DFT results

GGA-PBEsol run on TiNbSi2 (Pmm2) finished: a-axis lattice constant = 3.525 Å, lattice parameter b = 3.772 Å, lattice constant c = 4.463 Å, density ρ = 5.512 g/cm³, mean NN distance = 2.586 Å
LAK run on ordered W0.75Mo0.25TiSi2 (Pm), -0.8% biaxial strain in the (010) plane finished: DOS within ~0.4 eV of E_F = 0.552 states/eV per atom
SevenNet-0 (machine-learned potential) run on ordered PdNiSi0.5Ge1.5 (Pm) finished: G_H = 26.63 GPa, Hill Young's modulus E_H = 75.30 GPa, Hill-averaged Poisson ratio = 0.414, aggregate compressional wave velocity V_P = 4.717 km s⁻¹, polycrystalline transverse sound velocity = 1.810 km s⁻¹, Debye temperature from elastic constants = 249.4 K
GGA-PBE run on NiSi2 (Fm-3m), +0.75% shear strain between [001] and [110] finished: lowest optical phonon frequency at Γ (imaginary shown as negative) = 294.2 cm^-1
GGA-PBEsol run on Cs2AuO4 (I4/mmm), on the lattice of Cs2AuF4 finished: DOS within ~0.2 eV of E_F = 2.248 states/eV per atom
PET-OMat-S (machine-learned potential) run on tetragonal tungstic oxide (P4/nmm) (remark: doubtful) finished: atomic volume = 14.3 Å³ per atom; vs lab value: volume = 13.83 Å³/atom (diffraction)
GGA-PBE run on ScBa2NbO6 (P4/mmm) finished: atomic volume = 14.3 Å³ per atom
r²SCAN+rVV10 run on titanium monosilicide (TiSi) (Cmmm), -3% uniaxial strain along [001] finished: DOS within ~0.2 eV of E_F = 0.525 states/eV per atom, E_strained − E_unstrained = 8.969 meV atom⁻¹, σ (uniaxial, tension positive) = -6.282 GPa
GGA-PBE run on magnesium orthogermanate (Mg2GeO4) (P-3m1), +1% biaxial strain in the (0001) plane (remark: doubtful) finished: hole conductivity effective mass (directional harmonic mean) = 4.172 m0
GGA-PBE run on K4PbP2 (R-3m) finished: DOS within ~0.2 eV of E_F = 0.948 states/eV per atom
GGA-PBE run on ordered LiTa0.5Nb0.5O3 (R-3), +1.2% biaxial strain in the (0001) plane finished: a-axis lattice constant = 5.273 Å, lattice constant c = 13.74 Å, density ρ = 5.780 g/cm³, mean NN distance = 2.009 Å, shortest bond length from O to its first coordination sphere = 1.999 Å, distance from oxygen to the furthest atom in its first coordination sphere = 2.045 Å
PBE+U run on RbCoZrF7 (Cmcm) finished: E_form = -3.40 eV per atom
LDA run on MoPb2 (P6222) finished: E_form = 0.69 eV per atom
GGA-PBEsol run on In5GaBi6 (P-4m2), +1.5% biaxial strain in the (100) plane, other dimensions held finished: mean NN distance = 3.086 Å, shortest bond length from Ga to its first coordination sphere = 3.039 Å, distance from gallium to the furthest atom in its first coordination sphere = 3.059 Å
r²SCAN run on ordered Ge0.25Si0.75 (Pmc2_1), +4.5% shear strain between [001] and [100] finished: E_strained − E_unstrained = 6.819 meV atom⁻¹, shear stress σ_s = 2.340 GPa
GGA-PBEsol run on cubic Laves phase Al2La finished: E_form = -0.51 eV per atom; vs lab value: formation enthalpy = -36 kcal/mol (298 K)